Task: estimate the PBEsol result for C1 Ge2 Si3 (I-4m2) (-3.6% uniaxial strain along [110]).
Answer: volume 16.7 Å³/atom

Q: What does rVV10 give for Au1 Te2 Y1 (R3m)?
A: The volume is 34.4 Å³/atom.

Q: What does PET-OMat-S (machine-learned potential) give for Ca1 Ni2 Y1 (P4/mmm)?
A: The volume is 19.9 Å³/atom.

Q: What does r2SCAN give for Cd6 S1 Se5 (P3m1)?
A: The volume is 28.3 Å³/atom.

Task: estimate the PET-OMAD-S (machine-learned potential) result for ZrAuAl (P63/mmc) (-3% uniaxial strain along [11-20]).
Answer: volume 17.8 Å³/atom

Q: What does PBEsol give for Ge2 Hf6 Ni1 (P-62m) (-1% uniaxial strain along [0001])?
A: The volume is 18.4 Å³/atom.

Q: What does r2SCAN give for Ca1 Cu1 In5 (P4/mmm)?
A: The volume is 23.6 Å³/atom.

Task: estimate the PBEsol+D3(BJ) result for cadmoselite (cadmium(II) selenide).
Answer: volume 27.4 Å³/atom
Experiment gives it a volume of 28.05 Å³/atom (diffraction).

Task: estimate the BEEF-vdW result for Hg3 Se4 Zn1 (Amm2).
Answer: volume 31.4 Å³/atom

Task: estimate the r2SCAN result for Ga4AlN3Sb2 (R3m).
Answer: volume 16.8 Å³/atom

Q: What does MEAM (force field) give for Fe1 Mn4 (I4/m)?
A: The volume is 12.4 Å³/atom.

Q: What does SevenNet-0 (machine-learned potential) give for Cr1 Nb8 (I4/mmm)?
A: The volume is 17.8 Å³/atom.

Task: estimate the PBEsol result for calcite-type strontium carbonate.
Answer: volume 14.3 Å³/atom
As measured, SrCO3 (Pnma) has a volume of 12.95 Å³/atom (diffraction).

Q: What does PBEsol give for Ag1 Ga1 Pd2 (P4/mmm)?
A: The volume is 14.8 Å³/atom.

Task: estimate the PBEsol result for Sr6AsN (C2/m) (-3% uniaxial strain along [100]).
Answer: volume 37.9 Å³/atom

Task: estimate the r2SCAN result for Cd1 Mg2 Te4 Zn1 (P-4m2).
Answer: volume 32.8 Å³/atom

Task: estimate the PBEsol result for PbSe$_2$ (lead diselenide) (Pa-3).
Answer: volume 30.4 Å³/atom

Q: What does SCAN+rVV10 give for NaLiZnS2 (P3m1)?
A: The volume is 17.7 Å³/atom.

Task: estimate the vdW-DF3-opt1 result for AuBr$_3$ (gold tribromide) (P-1) (at 1.5 GPa).
Answer: volume 27.2 Å³/atom
Experiment gives AuBr3 (P21/c) at ambient pressure a volume of 30.66 Å³/atom (diffraction).

Task: estimate the PET-OMat-S+D3(BJ) (machine-learned potential) result for Be1 Cd6 Se1 Te6 (R3m).
Answer: volume 32.1 Å³/atom

Task: estimate the PBEsol result for indium(III) antimonide-IV (Cmcm) (+2.4% uniaxial strain along [001]).
Answer: volume 27.4 Å³/atom
In the lab, unstrained InSb (F-43m) shows a volume of 33.98 Å³/atom (diffraction).

Task: estimate the r2SCAN result for Cd2 Mg2 Na1 P3 (R-3m).
Answer: volume 22.1 Å³/atom

Q: What does r2SCAN+D3(BJ) give for TaSe$_2$ (tantalum(IV) selenide) (R-3m) (+1% biaxial strain in the (0001) plane)?
A: The volume is 22.7 Å³/atom.
As measured, unstrained TaSe2 (P63/mmc) has a volume of 21.67 Å³/atom (diffraction).

Task: estimate the PET-OMat-S (machine-learned potential) result for Hg1 Pb1 Se2 (Pmc2$_1$).
Answer: volume 34.7 Å³/atom